Compound; Space group; System; Method; Remark; Result; measured
ZrGeTe4; #36; point defect V_Te (q = 0) (site 1 of 4), 36 atoms per supercell; hybrid DFT (HSE06); -; "calculated widest DOS gap near the Fermi level EF 1.174 eV; calculated energy gap between occupied and unoccupied states 1.174 eV"; undoped ZrGeTe4 (Cmc21): band gap = 0.5 eV (photoresponse onset)
GaAlO3; #2; point defect Pb_Al, 1/6 substitution; DFT (r2SCAN); -; "calculated widest DOS gap near the Fermi level EF 1.766 eV; calculated energy gap between occupied and unoccupied states 0.022 eV"; GaAlO3 (alloy, R-3c): band gap = 6.45 eV (film, XPS energy-loss onset)
Ba2YInTe5; #4; point defect Te_In (q = 0), 36 atoms per supercell; DFT-PBE; -; "calculated widest DOS gap near the Fermi level EF 0.330 eV; calculated energy gap between occupied and unoccupied states 0.330 eV"; undoped Ba2YInTe5 (Cmc21): band gap = 1.36 eV (powder, diffuse reflectance)
cesium calcium tribromide; #194; -; hybrid DFT (HSE06); -; "calculated widest DOS gap near the Fermi level EF 5.352 eV; calculated energy gap between occupied and unoccupied states 5.352 eV"; -
HfSn3O8; #21; vanadium substituting for Sn (site 2 of 2), 1/12 substitution; DFT (r2SCAN); -; "calculated widest DOS gap near the Fermi level EF 1.740 eV; calculated energy gap between occupied and unoccupied states 0.834 eV"; -
Zn3In2S6; #156; point defect Cu_Zn (site 3 of 3), 1/9 substitution; vdW-DF-cx; doubtful; calculated widest DOS gap near the Fermi level EF 0.813 eV; undoped Zn3In2S6 (P3m1): band gap = 2.8 eV (optical absorption)
Sc3InN4; #221; -; DFT (LDA); -; "calculated widest DOS gap near the Fermi level EF 0.408 eV; calculated energy gap between occupied and unoccupied states 0.408 eV"; -
gallium monoarsenide; #156; point defect O_i (q = 0), 36 atoms per supercell; DFT-PBE; -; "calculated widest DOS gap near the Fermi level EF 0.552 eV; calculated energy gap between occupied and unoccupied states 0.552 eV"; undoped GaAs (cubic, F-43m): band gap = 1.42 eV (direct)
MgCdZn4O6; #156; -; r²SCAN0; -; "calculated widest DOS gap near the Fermi level EF 2.956 eV; calculated energy gap between occupied and unoccupied states 2.956 eV"; -
ZrSn3Se8; #164; -; hybrid DFT (HSE06); -; "calculated widest DOS gap near the Fermi level EF 0.652 eV; calculated energy gap between occupied and unoccupied states 0.652 eV"; -
Si3H; -; 2D form; HSE06@PBE; -; "calculated widest DOS gap near the Fermi level EF 1.492 eV; calculated energy gap between occupied and unoccupied states 1.492 eV"; -
diamond cubic Si; Fd-3m; Ga substituting for Si, 1 in 32; optB86b-vdW; -; "calculated widest DOS gap near the Fermi level EF 0.546 eV; calculated energy gap between occupied and unoccupied states 0.000 eV"; undoped Si (diamond structure, Fd-3m): band gap = 1.1 eV (0 K)
Fe2P-type barium diiodide; -; point defect Te_I (11-fold site), 16.7% Te-doped; DFT-PBEsol; -; "calculated widest DOS gap near the Fermi level EF 1.858 eV; calculated energy gap between occupied and unoccupied states 0.111 eV"; -
Ca2SeTe; #160; -; DFT (r2SCAN); -; "calculated widest DOS gap near the Fermi level EF 3.055 eV; calculated energy gap between occupied and unoccupied states 3.055 eV"; -
In4GaP5; #8; point defect Zn_In (site 4 of 4), 1/12 substitution; DFT (r2SCAN); -; "calculated widest DOS gap near the Fermi level EF 0.887 eV; calculated energy gap between occupied and unoccupied states 0.000 eV"; undoped Ga0.2In0.8P (alloy, F-43m): band gap = 1.54 eV (single crystal, 300 K, direct, absorption)
Mg2SnS4; Pnma; -; HSE06@PBE; -; "calculated widest DOS gap near the Fermi level EF 3.100 eV; calculated energy gap between occupied and unoccupied states 3.100 eV"; band gap = 2.05 eV (orthorhombic, approximate)
PbCdTe2; #160; point defect Zn_Cd, 1/7 substitution; hybrid DFT (HSE06); doubtful: the k-points may have missed a band edge, or a crossing of bands; "calculated widest DOS gap near the Fermi level EF 1.149 eV; calculated energy gap between occupied and unoccupied states 1.149 eV"; -
Al2AsP; #115; -; PBE0@PBE; -; "calculated widest DOS gap near the Fermi level EF 2.543 eV; calculated energy gap between occupied and unoccupied states 2.543 eV"; -
Mg3Zn4O7; R3m; -; DFT-PBE; -; "calculated widest DOS gap near the Fermi level EF 1.217 eV; calculated energy gap between occupied and unoccupied states 1.217 eV"; -
InAl2As2Sb; Imm2; neutral Al-on-As antisite (next to 2 Al and 2 In), 30-atom cell; DFT (LDA); -; "calculated widest DOS gap near the Fermi level EF 0.442 eV; calculated energy gap between occupied and unoccupied states 0.000 eV"; -
AlBN2; P-4m2; neutral N vacancy, under -1.2% of biaxial strain in the (001) plane, 64-atom cell; DFT (LDA); -; "calculated widest DOS gap near the Fermi level EF 2.153 eV; calculated energy gap between occupied and unoccupied states 0.041 eV"; -
tetragonal PtK2H4; I4/mmm; substitutional rubidium impurity at the potassium site, sublattice concentration 1/8; DFT-PBEsol; -; "calculated widest DOS gap near the Fermi level EF 2.574 eV; calculated energy gap between occupied and unoccupied states 2.574 eV"; -
tetragonal platinous sulfide; -; -; WC; -; "calculated widest DOS gap near the Fermi level EF 0.221 eV; calculated energy gap between occupied and unoccupied states 0.221 eV"; band gap = 0.64 eV (tetragonal, B17, polycrystal, thermal gap, p-type)
CdZnSe2; #26; point defect Cd_i (q = 0), 32 atoms per supercell; RPBE; -; "calculated widest DOS gap near the Fermi level EF 0.537 eV; calculated energy gap between occupied and unoccupied states 0.537 eV"; undoped CdZnSe2 (alloy, F-43m): band gap = 2.1 eV (experimental value quoted from Adachi's 2009 compilation)